[MGGAC] KRbGd2Se2S2 (No. 10), superlattice period 1 + 1: maximum local spin moment = 6.812 μ_B
[HSE06 hybrid DFT] SrEuCa2Mg2P2As2 (No. 8), superlattice period 1 + 1: maximum local spin moment = 6.714 μ_B
[HSE06 hybrid DFT] Fe6ScAlN (No. 99), superlattice period 1 + 1: maximum local spin moment = 2.800 μ_B
[rMGGAC] MnPtSe2S2 (No. 8), superlattice period 1 + 1: maximum local spin moment = 3.470 μ_B
[N12-SX] Ag2AlFeS4 (I-4): maximum local spin moment = 3.662 μ_B
[DFT (PBEsol)] Ce2CuAgO2S2 (No. 115), superlattice period 1 + 1: maximum local spin moment = 0.856 μ_B
[DFT (PBEsol)] NaCuMnTeSe (No. 156), superlattice period 3 + 3: maximum local spin moment = 4.132 μ_B
[HSE06 hybrid DFT] LiSmTe2 (No. 166): maximum local spin moment = 5.021 μ_B
[mTASK] CrWMn2O8 (Amm2), 1 + 1 superlattice: maximum local spin moment = 4.521 μ_B
[HISS] paramontroseite vanadium dioxide (No. 62): maximum local spin moment = 0.870 μ_B
[PBE0-1/3] LaCmBr6 (No. 174): maximum local spin moment = 6.779 μ_B
[r2SCAN+rVV10] Mn2FeIr2CoAl2 (No. 115): maximum local spin moment = 3.456 μ_B
[r2SCAN meta-GGA] MgMnW2O8 (No. 2), superlattice period 2 + 2 (remark: not the ground state): maximum local spin moment = 4.257 μ_B
[HSE06 hybrid DFT] CeAuGe (P63mc): maximum local spin moment = 0.987 μ_B; vs expt.: ordered moment 1.05 μB (for Ce, 1.5 K, neutron powder diffraction)
[DFT (PBEsol)] La2Ce2Au3Ga (No. 25), superlattice period 1 + 1: maximum local spin moment = 0.793 μ_B